Computed values

β-HgS in F-43m; rMS-RPBEl; calculated E_g 0.00 eV; vs experimental value: HgS (F-43m): optical gap = 0.54 eV (film, absorption edge from transmission and reflection)
trigonal InSbSSe2 in P3m1; HSE06+D3(BJ); calculated E_g 0.70 eV
rhombohedral WSTe in R3m; HSE06@PBE; calculated E_g 0.98 eV
Fr2KInH2F4 in I4/mmm; HSE; calculated E_g 6.26 eV
orthorhombic TiTaGaAl in Pmmm; HSE; calculated E_g 0.00 eV
cubic RbNbF3 in Pm-3m; WC (remark: doubtful: the cells may be in different spin or electronic states, so their differences needn't come from the stated change); calculated E_g 0.00 eV
BaScPd2Ga2 in P-3m1, on the lattice of BaYPd2Ga2; HSE; calculated E_g 0.00 eV
RhAg2Ga in P4/mmm; SCAN; calculated E_g 0.00 eV
tetragonal ScPd2Ga in P4/mmm; rev-vdW-DF2; calculated E_g 0.00 eV
orthorhombic Li2GeO3 in Cmc2_1; DSH; calculated E_g 7.71 eV; vs experimental value: optical gap = 6.0 eV
monoclinic K2WO2F4 in C2/m; r2SCAN0+SOC; calculated E_g 5.32 eV
orthorhombic BaCuAs2 in Cmcm, -0.5% equibiaxial strain in (001); GGA-PBEsol; calculated E_g 0.00 eV
GaAl2BN4 in I-4; HSE; calculated E_g 4.36 eV
orthorhombic Al3B2As5 in Imm2; r2SCAN+rVV10; calculated E_g 0.97 eV
cubic Y6SnGeC2 in Fm-3m; HSE; calculated E_g 0.00 eV
tetragonal Rh2NiCu4 in I4/mmm, constrained to the Rh2NiZn4 lattice; HISS; calculated E_g 0.00 eV
Ca2LaNbO6 in C2/m; AM05; calculated E_g 3.02 eV
rhombohedral NbTe2 in R3m; mBEEF; calculated E_g 0.00 eV; vs experimental value: NbTe2 (C2/m): band gap = 0 eV (a metal, no gap)
rhombohedral MoGeO2 in R-3m, uniaxially strained by -3% along [11-20]; DFT-LDA; calculated E_g 0.00 eV
rhombohedral Al5PSb4 in R3m, P = 3 GPa; HSE; calculated E_g 1.01 eV
cubic V3In in Pm-3n, P = 6 GPa; HSE; calculated E_g 0.00 eV; vs experimental value: V3In (A15, Pm-3n) at ambient pressure: band gap = 0 eV (a metal, no gap)
trigonal CsLiTeCl6 in P312, P = 4 GPa; revPBE0; calculated E_g 3.86 eV
trigonal MgZn2SeTe2 in P3m1, uniaxially strained by +3.6% along [0001]; r²SCAN; calculated E_g 0.92 eV
tetragonal PdCo8 in I4/mmm, +3% equibiaxial strain in (001); HSE (remark: doubtful: it relaxed to a cell whose proportions differ from the given one's by over 8%); calculated E_g 0.00 eV
SnGe2S6 in C2/c; HSE; calculated E_g 2.93 eV
ZnTaN2 in I41/amd; r2SCAN+SOC; calculated E_g 0.00 eV
cubic TiPtCoAl in F-43m; DFT-LDA (remark: not the ground state); calculated E_g 0.00 eV
triclinic Al4SeS3H4 in P1; HSE06+D3(BJ); calculated E_g 2.71 eV
monoclinic CdPb3Sn2Se4Te2 in C2; GW (G0W0@r2SCAN); calculated E_g 0.39 eV
wurtzite-stannite Ag2ZnSiS4, +2% equibiaxial strain in (001); HSE; calculated E_g 2.53 eV; vs experimental value: unstrained Ag2ZnSiS4 (Pc): optical gap = 3.28 eV (at an unstated temperature, by diffuse reflectance spectroscopy)
hexagonal Ir2Si in P-62m, constrained to the Pt2Si lattice; DFT-LDA; calculated E_g 0.00 eV
tetragonal TaNbAg in P4/nmm; HSE12; calculated E_g 0.00 eV